Simulation summary

- Ag2P2TeS5 (space group Cm): PET-OMat-S (machine-learned potential) polycrystalline shear modulus in the Voigt-Reuss-Hill approximation 7.78 GPa, Hill-averaged Young's modulus 18.81 GPa, frequency of the highest optical mode at Γ in the computed cell 573.3 cm^-1, VRH Poisson's ratio 0.209, longitudinal sound speed in the polycrystalline material 2.354 km s⁻¹, transverse acoustic velocity vT in polycrystalline form 1.427 km s⁻¹
- Ga6P5N (space group P31m): PET-OMat-S (machine-learned potential) polycrystalline shear modulus in the Voigt-Reuss-Hill approximation 54.21 GPa, Hill-averaged Young's modulus 133.8 GPa, frequency of the highest optical mode at Γ in the computed cell 506.1 cm^-1, excess enthalpy over a mechanical mixture of P3m1 GaP and P3m1 GaN 62.65 meV per atom, VRH Poisson's ratio 0.234, Vickers hardness HV from an empirical formula 8.186 GPa
- In3PAs2 (space group Imm2): DFT-PBE (remark: doubtful) polycrystalline shear modulus in the Voigt-Reuss-Hill approximation 25.44 GPa, Hill-averaged Young's modulus 65.59 GPa, VRH Poisson's ratio 0.289, Vickers hardness HV from an empirical formula 3.841 GPa, longitudinal sound speed in the polycrystalline material 4.102 km s⁻¹, transverse acoustic velocity vT in polycrystalline form 2.234 km s⁻¹
- RuCuAl4 (space group R-3m): PET-OMat-S (machine-learned potential) polycrystalline shear modulus in the Voigt-Reuss-Hill approximation 30.94 GPa, Hill-averaged Young's modulus 84.50 GPa, c11 144.9 GPa, c12 82.23 GPa, c13 81.88 GPa, c33 163.3 GPa
- H4MgCdO4 (space group C2/m): vdW-DF-C09 polycrystalline shear modulus in the Voigt-Reuss-Hill approximation 37.60 GPa, Hill-averaged Young's modulus 94.51 GPa, frequency of the highest optical mode at Γ in the computed cell 3553 cm^-1, VRH Poisson's ratio 0.257
- SiGeN2O (space group P21): DFT-PBEsol polycrystalline shear modulus in the Voigt-Reuss-Hill approximation 74.50 GPa, Hill-averaged Young's modulus 177.0 GPa, excess enthalpy over a mechanical mixture of Cmc21 Si2N2O and Cmc21 Ge2N2O 2.530 meV per atom
- ScCu3In2O6 (space group C2/m): DFT-PBEsol polycrystalline shear modulus in the Voigt-Reuss-Hill approximation 37.73 GPa, Hill-averaged Young's modulus 103.7 GPa
- SrCd3F8 (space group Pm-3m): PET-MAD-S 1.6 (machine-learned potential) polycrystalline shear modulus in the Voigt-Reuss-Hill approximation 29.38 GPa, Hill-averaged Young's modulus 80.32 GPa, frequency of the highest optical mode at Γ in the computed cell 399.5 cm^-1, excess enthalpy over a mechanical mixture of Fm-3m CdF2 and Fm-3m SrF2 16.98 meV per atom, VRH Poisson's ratio 0.367, longitudinal sound speed in the polycrystalline material 4.898 km s⁻¹
- Na2Pt4Se3S3 (space group Cm): MACE-MPA-0 (machine-learned potential) polycrystalline shear modulus in the Voigt-Reuss-Hill approximation 10.45 GPa, Hill-averaged Young's modulus 28.36 GPa, frequency of the highest optical mode at Γ in the computed cell 315.1 cm^-1
- TiNbSi4 (space group Pmma): PET-MAD-S 1.6 (machine-learned potential) polycrystalline shear modulus in the Voigt-Reuss-Hill approximation 94.22 GPa, Hill-averaged Young's modulus 231.5 GPa, VRH Poisson's ratio 0.229, longitudinal sound speed in the polycrystalline material 7.427 km s⁻¹, transverse acoustic velocity vT in polycrystalline form 4.406 km s⁻¹, Debye temperature from elastic constants 596.7 K
- Hf4Zr2C3N3 (space group C2/m): MACE-MPA-0 (machine-learned potential) polycrystalline shear modulus in the Voigt-Reuss-Hill approximation 138.0 GPa, Hill-averaged Young's modulus 351.3 GPa, frequency of the highest optical mode at Γ in the computed cell 640.4 cm^-1, excess enthalpy over a mechanical mixture of C2/m Zr2CN and C2/m Hf2CN -2.976 meV per atom
- RuCoSi2 (space group P21): SevenNet-l3i5 (machine-learned potential) polycrystalline shear modulus in the Voigt-Reuss-Hill approximation 68.94 GPa, Hill-averaged Young's modulus 184.8 GPa
- YTaO4 (space group P21): MACE-MPA-0+D3(BJ) (machine-learned potential) polycrystalline shear modulus in the Voigt-Reuss-Hill approximation 79.64 GPa, Hill-averaged Young's modulus 204.3 GPa; vs expt.: YTaO4 (P2/c): Young's modulus 182 GPa (film, nanoindentation)
- TiNb2Al9 (space group C2/m): PET-OMAD-S (machine-learned potential) polycrystalline shear modulus in the Voigt-Reuss-Hill approximation 87.34 GPa, Hill-averaged Young's modulus 207.1 GPa, VRH Poisson's ratio 0.185, longitudinal sound speed in the polycrystalline material 7.324 km s⁻¹, transverse acoustic velocity vT in polycrystalline form 4.551 km s⁻¹, Debye temperature from elastic constants 597.3 K
- CaSn3Se2S2 (space group P4/mmm): DFT-PBEsol polycrystalline shear modulus in the Voigt-Reuss-Hill approximation 30.36 GPa, Hill-averaged Young's modulus 77.55 GPa, frequency of the highest optical mode at Γ in the computed cell 203.4 cm^-1
- Ge3Sn2SiN8 (space group Pm): DFT-PBE polycrystalline shear modulus in the Voigt-Reuss-Hill approximation 57.12 GPa, Hill-averaged Young's modulus 147.9 GPa, frequency of the highest optical mode at Γ in the computed cell 877.2 cm^-1